L12 YAl3 in Pm-3m was studied in r²SCAN, where its heat of formation equals -0.44 eV per atom. Experimentally, YAl3 (P63/mmc) has a formation enthalpy of -186 kJ/mol (give or take 0.019, at 298 K, by high-temperature Calvet calorimetry).

Within r²SCAN, ScZrCoSi2 in C2/m is found to have a heat of formation of -0.86 eV per atom.

NiZn4 in I4/m, No. 87 was studied in r²SCAN, where its heat of formation equals -0.14 eV per atom.

SrBi3O6 in R-3, No. 148 was studied in GGA-PBEsol, where its heat of formation equals -1.48 eV per atom.

Within HSE, Ge(TeO3)2 in P2_1/c, No. 14 is found to have a heat of formation of -1.21 eV per atom.

Within r²SCAN, Pd7Se2 in P21/c is found to have a heat of formation of -0.17 eV per atom.

LaYTe3 in Cmcm, No. 63 was studied in r²SCAN, where its heat of formation equals -1.78 eV per atom.

Ta3Nb in Fm-3m, No. 225 was studied in r2SCAN+rVV10, where its heat of formation equals 0.00 eV per atom.

Within r2SCAN+U, Li2TiGeO5 in P4/nmm, No. 129 is found to have a heat of formation of -2.57 eV per atom.

Within r2SCAN+rVV10, Pr3GaTe2 in Fddd, No. 70 is found to have a heat of formation of -1.40 eV per atom.

Within r2SCAN+rVV10, manganese aluminum oxide spinel in Fd-3m, No. 227 is found to have a heat of formation of -2.98 eV per atom. Experimentally, it has a formation enthalpy of -2100 kJ/mol (298 K).

Within HSEsol, Sc3MoN4 in I-43m is found to have a heat of formation of -1.84 eV per atom.